Calculated properties

| compound | symmetry | case | expt. | functional | result |
|---|---|---|---|---|---|
| Ca4OI6 | P63mc, no. 186 | - | - | DFT (r2SCAN) | net spin moment 0.0 μ_B/atom |
| NiSbAs | Pmn21 | - | - | DFT (PBEsol) | intrinsic resistivity at 300 K 16 uOhm cm |
| CrB-type YSi | - | - | - | DFT (PBEsol) | net transport spin polarization along the majority-spin direction 0.0 % |
| Ti4MoRuB4 | P4/m | - | - | DFT (r2SCAN) | intrinsic resistivity at 300 K 14 uOhm cm |
| BaH2 | Pnma | - | density 4.16 g/cm³ (orthorhombic, 298 K) | r2SCAN+rVV10 | ρ 4.25 g/cm3; decomposition energy (negative if stable) -239 meV/atom; atomization energy per atom 2.96 eV per atom |
| NaTaO3 | R3c | - | NaTaO3 (Pnma): density 7.127 g/cm³ (single crystal) | r2SCAN+rVV10 | ρ 7.14 g/cm3; decomposition energy (negative if stable) -54 meV/atom; atomization energy per atom 6.54 eV per atom |
| NaHCl2 | Pnnm, no. 58 | - | - | DFT (r2SCAN) | dn_avg/dP 21.86 10⁻³ per GPa; maximum stress-optic coefficient 24.1 per TPa; largest longitudinal-mode acousto-optic figure of merit 11.77 10⁻¹⁵ s³/kg; highest value of the Brillouin figure n⁷p²/(ρv) 284.1 10⁻⁹ m² s/kg |
| TaPtTe5 | Cmcm | - | - | r2SCAN+rVV10 | largest principal plasma frequency 4.19 eV; in-plane averaged ω_p 3.70 eV |
| Ba2GeBr6 | P31m, no. 157 | - | - | hybrid DFT (HSE06) | calculated E_g^dir 4.70 eV |
| PtAlGe | F-43m | wavelength: 633, thickness: 10 | - | PBEsol, from the optical spectrum | intraband plasma energy ħω_p 6.81 eV |
| ordered Rb0.5Na0.5Br | R-3m, no. 166 | - | - | r2SCAN+rVV10 | calculated electronic band gap 4.8 eV |
| PbI2 | Pnma, no. 62 | - | PbI2 (hexagonal, P-3m1): band gap 2.3 eV (300 K, direct) | hybrid DFT (HSE06) | calculated electronic band gap 3.0 eV |
| PdV2O6 | P2/m, no. 10 | - | - | DFT (r2SCAN) | low-frequency dielectric constant 8 |
| TiRuP | P-62m, no. 189 | - | - | phonons alone in PBEsol, at 300 K | electron mean free path λ (300 K) 0.9 nm |
| epsilon1-Cu3Ge | Pmmn, no. 59 | wavelength: 633, thickness: 10 | - | PBE, for the best-conducting or the mean polarisation | lowest plasmon energy for the most conductive or the average polarisation 16.31 eV |
| Rh2Sn | Pnma, no. 62 | - | - | DFT (r2SCAN) | net transport spin polarization along the majority-spin direction 15 %; minimum plasma frequency over all directions 2.55 eV; largest principal plasma frequency 3.33 eV; ρλ product 21.3 10⁻¹⁶ Ω m²; ρλ along the best axis 18.2 10⁻¹⁶ Ω m²; resistivity–mean free path product along the least favorable axis 25.4 10⁻¹⁶ Ω m² |
| CaLa2SnO6 | R-3 | - | - | DFT (r2SCAN) | hole effective mass in the heaviest direction 2.11 m_0; splitting between the top two valence bands at the VBM 0.43 eV; minimum energy separation to the next conduction band for states near the CBM 0.04 eV; minimum energy spacing between the highest and second-highest valence bands near the band edge 0.29 eV; abs(E_c↑ − E_c↓) 0.00 eV; energy separation between the VBM and the opposite-spin valence band edge 0.00 eV |
| ordered LiI0.5Cl0.5 | Fd-3m, no. 227 | - | - | r2SCAN+rVV10 | average volume per atom 22 Å³/atom |
| Cs2P2Se6 | Immm, no. 71 | - | - | r2SCAN+rVV10 | ΔH_f -0.7 eV per atom |
| LiPdH | P4/mmm, no. 123 | - | - | DFT (r2SCAN) | smallest principal value of the phonon-limited resistivity tensor at 300 K 2.76 uOhm cm; maximum-to-minimum directional resistivity ratio 1.71; r2SCAN electron-phonon resistivity at 77 K in the Ziman approximation 0.37 uOhm cm; r2SCAN phonon-limited TCR at 300 K 0.537 % per K; r2SCAN Drude scattering time τ at 300 K 28.1 fs; ħω_p (r²SCAN) 6.76 eV |
| NaBeH3 | P212121 | - | - | hybrid DFT (HSE06) | calculated electronic band gap 6.3 eV |
| K2TaSbO6 | Imma, no. 74 | temperature: 300, grain: 20 | - | Boltzmann equation in r2SCAN | lattice thermal conductivity (κ_xx + κ_yy + κ_zz)/3 at 300 K (r2SCAN, BTE) 4.47 W/(m·K); 300 K lattice thermal conductivity (LTC) in the lowest-κ direction from r2SCAN Boltzmann transport calculations 4.03 W/(m·K); anisotropy factor κ_lat(max)/κ_lat(min) at T = 300 K from the BTE with the r2SCAN meta-GGA 1.26; mean fractional phonon linewidth at T = 300 K from r²SCAN Boltzmann transport calculations 1.7 %; coherence fraction κ_C/(κ_P + κ_C) at 300 K from r2SCAN BTE calculations 10 %; phonon thermal conductivity for 20 nm grains at 300 K calculated with r2SCAN 2.6 W/(m·K) |
| C6H4O4N4 | P-1, no. 2 | - | - | a fit to the RPA's screening (on r2SCAN's bands) | range-separation parameter μ 1.30 Å⁻¹ |
| NaLiTiSe3 | Cm | - | - | DFT (r2SCAN) | average volume per atom 22 Å³/atom |
| CaPt2Al2 | I4/mmm, no. 139 | - | - | DFT (PBEsol) | average volume per atom 18 Å³/atom |
| Ni3InGa2 | P6/mmm, no. 191 | - | - | DFT (PBEsol) | smallest principal value of the phonon-limited resistivity tensor at 300 K 3.76 uOhm cm; maximum-to-minimum directional resistivity ratio 7.03; phonon contribution to the electrical resistivity at 77 K (Ziman formula) 1.40 uOhm cm; relative temperature coefficient of the electron-phonon resistivity, d(ln ρ)/dT, at 300 K 0.36 % per K; Drude relaxation time at 300 K 18.8 fs; Drude plasma frequency ω_p from PBEsol 5.44 eV |
| CaGa2SiO6 | C2 | - | - | PBEsol's harmonic phonons | zero-point renormalization of the band gap at fixed lattice parameters -562 meV; phonon-induced band gap shift at 300 K excluding thermal expansion -732 meV |
| YBi2O4I | P4/mmm, no. 123 | - | - | r2SCAN+D4 | net spin moment 0.0 μ_B/atom |
| γ-InSe | R3m | - | electronic permittivity 7.34 (layered, in the basal plane, reflectivity) | r2SCAN with independent particles and rev-vdW-DF2's gap | IPA optical dielectric constant 9.80; variation of the optical absorption onset with polarisation 1.04 eV |
| NaInS2 | Pna21 | - | - | DFT (r2SCAN) | net spin moment 0.0 μ_B/atom |
| TiRh7 | Fm-3m, no. 225 | wavelength: 800, thickness: 10 | - | DFT (PBEsol) | smallest principal plasma frequency ħω_p 6.96 eV; reflectivity R(λ = 800 nm) 79 %; −Re(ε)/Im(ε) at a wavelength of 800 nm 0.68; L* value 90; CIELAB a* 0.00; b* value 3 |
| CuH | P63mc, no. 186 | - | - | Boltzmann transport at a constant relaxation time (r2SCAN's bands fitted to HSE06's, with spin-orbit coupling) | hole m*_cond at p = 10²⁰ cm⁻³ and 600 K 0.47 m_0; thermopower at 600 K for hole doping of 10²⁰ cm⁻³ within the constant scattering time approximation 253 μV/K; peak σS² along the most favorable axis relative to σS² along the least favorable axis at equal n-type doping (600 K) 9.6; p-type power factor anisotropy at 600 K (best-axis peak over worst-axis value at the same doping) 1.7; complexity factor (n-type, 10²⁰ carriers/cm³, 600 K) 3.5; complexity factor N_v*K* at a hole doping level of 10²⁰ cm⁻³ and T = 600 K 6.3 |